{"compound": "manganese cobalt germanide (MnCoGe)", "space_group": "Pnma, no. 62", "system": "(100) slab", "method": "r²SCAN", "surface energy [J/m2]": 1.56}
{"compound": "barium yttrium oxide (Ba2Y2O5)", "space_group": "C2/m, no. 12", "method": "r²SCAN", "density [g/cm³]": 5.66, "energy above competing phases [meV/atom]": 56, "cohesive energy [eV/atom]": 6.29}
{"compound": "BO9P2Ta", "space_group": "P2/c, no. 13", "method": "r²SCAN", "volume [Å³/atom]": 11.6}
{"compound": "InPSeSi", "space_group": "P63mc, no. 186", "method": "HSE", "complexity factor of the electrons in HSE06": 15.2, "electron mass in HSE06, in the lightest direction [mₑ]": 0.26, "electron mass in HSE06, in the heaviest direction [mₑ]": 2.05, "least vertical distance from the electrons' band to the next, near its edge, in HSE06 [eV]": 0.00, "assured complexity factor of the electrons in HSE06": 15.2, "assured density-of-states mass of the electrons in HSE06 [mₑ]": 2.27}
{"compound": "Al2Cd2CsRbTe6", "space_group": "C2/c, no. 15", "method": "r²SCAN", "energy of formation [eV/atom]": -0.85}
{"compound": "yttrium gallium germanide (YGaGe)", "space_group": "Cmcm, no. 63", "method": "r²SCAN", "theoretical band gap [eV]": 0.00}
{"compound": "HgMo3Se6", "space_group": "P-6m2", "method": "r²SCAN+rVV10", "energy of formation [eV/atom]": -0.67}
{"compound": "copper scandium selenide (Cu3ScSe3)", "space_group": "R-3, no. 148", "system": "temperature: 300, bands: hse06, carriers: electrons, doping: 19", "method": "perturbation theory (r²SCAN)", "electronic permittivity, as AMSET was given it": 12.0}
{"compound": "GaGeSe", "space_group": "P63mc, no. 186", "method": "HSE", "least vertical distance from the electrons' band to the next, near its edge, in HSE06, up to 5 eV [eV]": 0.51, "mean electron mass within the layers in HSE06 [mₑ]": 0.13}
{"compound": "C3CsF15Hf6N6O2", "space_group": "Cm, no. 8", "method": "r²SCANh, of the electrons alone, at long wavelengths", "refractive index": 1.634, "birefringence": 0.287}
{"compound": "Ca2Nb2O7", "space_group": "Cc", "method": "a learned potential, harmonic, on a structure that the potential relaxed and DFT didn't", "lowest optical phonon at Γ (negative if imaginary) by a learned potential [cm⁻¹]": 71, "highest phonon at Γ without the LO shift by a learned potential [cm⁻¹]": 907, "lowest phonon among the waves that double the cell (negative if imaginary) by a learned potential [cm⁻¹]": 63, "most imaginary phonon (negative, or 0 if there is none) by a learned potential [cm⁻¹]": 0, "top of the phonon spectrum by a learned potential [cm⁻¹]": 926, "mean phonon frequency by a learned potential [cm⁻¹]": 350}
{"compound": "chromium boride (CrB2)", "space_group": "P63/mmc, no. 194", "system": "(20-21) slab, ISPIN = 1", "method": "r²SCAN", "work function [eV]": 4.43, "experimental value": "CrB2 (P6/mmm): work function = 3.36 eV (thermionic constant term, thermionic emission)"}
{"compound": "rubidium telluride (RbTe2)", "space_group": "I4/mmm, no. 139", "method": "r²SCAN+rVV10", "density [g/cm³]": 4.74, "energy above competing phases [meV/atom]": 63, "cohesive energy [eV/atom]": 2.60, "states at Fermi level [per eV per atom]": 0.28}
{"compound": "boron subarsenide (AsB6)", "method": "r²SCAN+rVV10", "bulk modulus [GPa]": 193, "experimental value": "bulk modulus = 150 GPa (powder, 300 K, synchrotron X-ray diffraction in a diamond anvil cell)"}
{"compound": "BF5Mn", "space_group": "C2/c, no. 15", "method": "HSE", "frequency of the strongest Raman line in HSE06 [cm⁻¹]": 795, "scattering efficiency of the strongest Raman line above 50 cm⁻¹ in HSE06 [10⁻⁹ per cm and steradian]": 6.9, "scattering efficiency of all the Raman lines above 50 cm⁻¹, longitudinal ones aside, in HSE06 [10⁻⁹ per cm and steradian]": 19.6, "share of the strongest Raman line in the spectrum's area, in HSE06 [%]": 35, "highest vibration at Γ, without the longitudinal shift, in HSE06 [cm⁻¹]": 1109}
{"compound": "nickel hafnium oxide (NiHfO3)", "space_group": "R3c, no. 161", "method": "r²SCAN+U", "net moment [μB/atom]": 0.00}
{"compound": "MgMoF6", "space_group": "R-3", "method": "r²SCAN+U+rVV10", "bulk modulus [GPa]": 31}
{"compound": "Ga2HgP4Si", "space_group": "I-4, no. 82", "system": "(211) slab", "method": "r²SCAN", "surface energy [J/m2]": 0.80}
{"compound": "La-Tm compound La3Tm", "space_group": "Pm-3m, no. 221", "method": "r²SCAN", "remark": "4f moments left out", "net moment [μB/atom]": 0.00}
{"compound": "Li-La-Pr-Ga compound Li2La2Pr4Ga", "space_group": "I4/mmm, no. 139", "method": "r²SCAN", "density [g/cm³]": 5.40, "energy above competing phases [meV/atom]": 47, "states at Fermi level [per eV per atom]": 0.81}
{"compound": "GeMg6Sb", "space_group": "P4/nmm, no. 129", "method": "vdW-DF-cx", "net moment [μB/atom]": 0.00}
{"compound": "ordered Mg0.5Zn0.5Te", "space_group": "P-4m2, no. 115", "system": "temperature: 300", "method": "Boltzmann equation in PET-MAD, on a structure that the potential relaxed and DFT didn't", "share of the lattice thermal conductivity that is tunnelling between modes at 300 K by the Boltzmann equation in a learned potential [%]": 0.27, "share of the heat-carrying phonons' scattering that is by four-phonon collisions at 300 K by the Boltzmann equation in a learned potential [%]": 20.5, "free path beyond which half of the heat is carried at 300 K by the Boltzmann equation in a learned potential [nm]": 295.2, "lattice thermal conductivity along a at 300 K by the Boltzmann equation in a learned potential [W/(m K)]": 15.68, "lattice thermal conductivity along b at 300 K by the Boltzmann equation in a learned potential [W/(m K)]": 15.68, "lattice thermal conductivity along c at 300 K by the Boltzmann equation in a learned potential [W/(m K)]": 12.84}
{"compound": "BaCeN2", "space_group": "P63/mmc", "method": "r²SCAN", "density [g/cm³]": 6.88, "energy above competing phases [meV/atom]": -92, "cohesive energy [eV/atom]": 5.17}
{"compound": "neodymium lutetium scandium oxide (NdLuSc2O6)", "space_group": "Pmn21, no. 31", "method": "DD-RSH-CAM", "remark": "4f levels left out", "theoretical band gap [eV]": 7.63}
{"compound": "AlNO4Ti2", "space_group": "Cmcm, no. 63", "method": "r²SCAN", "shear modulus [GPa]": 85, "Young's modulus [GPa]": 225}
{"compound": "Al2CN", "space_group": "P-4m2", "method": "r²SCAN", "spin polarisation of the current, negative for the minority spin [%]": 0.00, "lowest plasma frequency of any direction [eV]": 0.46, "highest plasma frequency of any direction [eV]": 6.33, "resistivity times mean free path [10⁻¹⁶ Ω m²]": 14.6, "resistivity times mean free path, along the best axis [10⁻¹⁶ Ω m²]": 9.8, "root-mean-square Fermi velocity [10⁵ m/s]": 7.93}
{"compound": "Hf4TeS", "space_group": "P63/mmc", "method": "r²SCAN", "net moment [μB/atom]": 0.00}
{"compound": "Ga3In2NO6", "space_group": "P3m1, no. 156", "method": "r²SCAN", "shear modulus [GPa]": 87, "Young's modulus [GPa]": 226}
{"compound": "osmium beryllium silicide (OsBeSi)", "space_group": "Fdd2, no. 43", "method": "r²SCAN", "theoretical band gap [eV]": 1.27}
{"compound": "terbium nickel carbide (TbNiC2)", "space_group": "Amm2, no. 38", "method": "phonons alone in r²SCAN, at 300 K", "mean free path of electrons at 300 K in r2SCAN [nm]": 4.1}
{"compound": "W-Fe-Al compound WFe5Al2", "space_group": "R-3m, no. 166", "method": "revTPSS", "theoretical band gap [eV]": 0.00}
{"compound": "lanthanum nickel oxide (La4Ni3O10)", "space_group": "I4/mmm, no. 139", "system": "(110) slab", "method": "r²SCAN", "work function [eV]": 5.06}